Task: estimate the r2SCAN result for a dilute Sb solute in HfGe (Pnma).
Answer: enthalpy of solution of Sb 1.30 eV, enthalpy of solution of Sb at saturation 1.47 eV and ΔV_rel(Sb) 9.4 Å³

Q: What does r2SCAN give for a (11-1)-oriented monoclinic ZnCu2SiTe2S2 surface (C2)?
A: The surface energy per unit area is 0.32 J/m2.

Q: What does r2SCAN give for neutral v_Zn in orthorhombic La-Au-Zn compound La2Au3Zn (Fmmm) (Zn-rich)?
A: The formation enthalpy is 0.89 eV.

Q: What does r2SCAN+rVV10 give for the (111) surface of Rh (Fm-3m)?
A: The electron work function is 5.23 eV.
As measured, it has a work function of 5.46 eV (single crystal, (111) face, recommended value from a review of measurements).